LuYO3 (space group #11); PBEsol; bulk modulus K: 82 GPa
VMoSiGe (space group Pmm2); PET-OMAD-S (machine-learned potential); bulk modulus K: 171 GPa
BaZn2SiSn (space group #107); SevenNet-0 (machine-learned potential); bulk modulus K: 45 GPa
Al3As2Sb (space group #119); PET-OMat-S+D3(BJ) (machine-learned potential); bulk modulus K: 66 GPa
In3Ga (space group #221); PBEsol; bulk modulus K: 49 GPa
Sr3MgN (space group #221); SOGGA; bulk modulus K: 36 GPa
NaAlS2 (space group P-3m1); PET-MAD-S 1.6 (machine-learned potential); bulk modulus K: 62 GPa
CuGe2P3 (space group #44); PET-OMAD-S (machine-learned potential); bulk modulus K: 87 GPa; vs lab value: CuGe2P3 (alloy, F-43m): bulk modulus 86.7 GPa
Na2MnSnSe4 (space group I-4); r2SCAN; bulk modulus K: 25 GPa
TaNb3Au (space group #65); PET-OMat-S (machine-learned potential); bulk modulus K: 168 GPa
Mn2FeIn (space group #216); PBEsol (remark: not the ground state); bulk modulus K: 159 GPa
marcasite-type RuSb2 (space group Pnnm); PBEsol; bulk modulus K: 132 GPa
Ti2IrPtGe2 (space group #115); PET-OMAD-S (machine-learned potential); bulk modulus K: 151 GPa
MgScPtRh (space group #216); PET-MAD-S 1.6 (machine-learned potential); bulk modulus K: 127 GPa
Rb2CaZnF6 (space group Fm-3m); PBEsol; bulk modulus K: 65 GPa
MgGa2SnN4 (space group #25); HISS; bulk modulus K: 173 GPa
YNi3Zn2 (space group P6/mmm); MACE-MPA-0 (machine-learned potential); bulk modulus K: 106 GPa
Mn3Pb (space group #221); HSE06 (remark: not the ground state); bulk modulus K: 57 GPa
In2Ga5Sb7 (space group #160); r2SCAN; bulk modulus K: 49 GPa
Ca3HfZr2Sb6 (space group #8); PBEsol; bulk modulus K: 59 GPa
Mo3C2P (space group #155); r2SCAN; bulk modulus K: 295 GPa
WTi3Si2Ge2 (space group #47); PBEsol; bulk modulus K: 154 GPa
HfTi3C4 (space group Cmmm); PET-OMat-S (machine-learned potential); bulk modulus K: 243 GPa
CaPtNiGa2 (space group #119); PBEsol; bulk modulus K: 97 GPa
Zn3HgSe2STe (space group #6); Stillinger-Weber (force field); bulk modulus K: 72 GPa
Rh2ZnB2 (space group I4/mmm); PBEsol; bulk modulus K: 222 GPa
Sr4Ir4TlCdSi2 (space group I4mm); PBEsol; bulk modulus K: 52 GPa
Ca2PdO4 (space group Cmmm); SevenNet-l3i5 (machine-learned potential); bulk modulus K: 94 GPa
MgCdZn4Se2Te4 (space group #21); HSE12; bulk modulus K: 49 GPa
TiNb2CN2 (space group #164); PBEsol; bulk modulus K: 312 GPa
Sr2CaSbBrCl2 (space group #123); PET-OMAD-S (machine-learned potential); bulk modulus K: 31 GPa
CdYZn4 (space group #191); HSE06; bulk modulus K: 67 GPa